Computed values

With PBE, we obtain for Ba3HfO9Pb2 in P4/mmm, tetragonal a formation energy of -2.23 eV/atom. Calculations on HfTaVSi6 in P2 with PBEsol yield a formation energy of -0.56 eV/atom. With PET-MAD-S 1.6 (machine-learned potential), we obtain for CuIrSc4Zn2 in R-3m, rhombohedral a formation energy of -0.58 eV/atom. Calculations on Re2SSe2Te in P3m1, trigonal with PET-MAD-S 1.6 (machine-learned potential) (remark: doubtful: it includes the strain energy of another functional's geometry) yield a formation energy of -0.04 eV/atom. With optB88-vdW, we obtain for ordered Cd0.5Zn0.5Se in P3m1, trigonal (remark: doubtful: it includes the strain energy of another functional's geometry) a formation energy of -0.61 eV/atom. Calculations on BaHfH6 in R-3m with r2SCAN yield a formation energy of -0.24 eV/atom. With SevenNet-l3i5 (machine-learned potential), we obtain for Cu2HgO4Si in P-3m1, trigonal a formation energy of -0.63 eV/atom. Calculations on an isolated sheet of ordered W0.5Mo0.5Se2 with PBEsol yield a formation energy of -0.53 eV/atom. Calculations on Co9ErSi4 in I4/mcm, tetragonal with PBE yield a formation energy of -0.48 eV/atom. Calculations on Cr3Si-type triniobium aluminide with PBEsol yield a formation energy of -0.19 eV/atom. In the lab, Nb3Al (Pm-3n) shows a formation enthalpy of -77 kJ/mol, or -0.2 eV/atom (powder, 298 K, Knudsen effusion vapour pressure). Calculations on GeHfO3 in Pm-3m, cubic with r2SCAN yield a formation energy of -2.33 eV/atom. Calculations on Ta2O5 in I4/mmm with LAK (remark: doubtful: it includes the strain energy of another functional's geometry) yield a formation energy of -3.05 eV/atom. Measurements on Ta2O5 (phase not stated) find a formation enthalpy of -489 kcal/mol, or -3.029 eV/atom (298 K). Calculations on ordered In0.5Ga0.5As in P3m1, trigonal with revTPSS yield a formation energy of -0.20 eV/atom. With PET-OMat-S (machine-learned potential), we obtain for NRuSiZr in R3m, rhombohedral (remark: doubtful: it relaxed to a cell whose proportions differ from the given one's by over 8%) a formation energy of -0.47 eV/atom. Calculations on CO6Si2 in C222, orthorhombic with PBE (remark: doubtful: it includes the strain energy of another functional's geometry) yield a formation energy of -1.95 eV/atom. Calculations on InGaAlP3 in P3m1 with PBE yield a formation energy of -0.40 eV/atom. Calculations on AgCuN in P63/mmc, hexagonal (initial space group P63/mmc) with PBE+D2 (remark: doubtful: it includes the strain energy of another functional's geometry) yield a formation energy of 0.72 eV/atom. Calculations on Zr4InAlC2 in P-6m2 with PBE yield a formation energy of -0.73 eV/atom. With r2SCAN, we obtain for Heusler TiRu2Al in Fm-3m (remark: doubtful: it includes the strain energy of another functional's geometry) a formation energy of -0.81 eV/atom. Calculations on GaInSeTe in Ima2, orthorhombic with PBEsol yield a formation energy of -0.36 eV/atom. Calculations on Cs2HfTiBr6 in P-3m1 with PBEsol yield a formation energy of -1.51 eV/atom. With PBE, we obtain for Pt8In2Te in P4/mmm (remark: doubtful: it includes the strain energy of another functional's geometry) a formation energy of -0.28 eV/atom. Calculations on Sc3GaAl2N6 in Cm with PBE (remark: doubtful: it includes the strain energy of another functional's geometry) yield a formation energy of -1.35 eV/atom. Calculations on TaWAl2N4 in P3m1 with PET-MAD-S 1.6 (machine-learned potential) yield a formation energy of -0.95 eV/atom.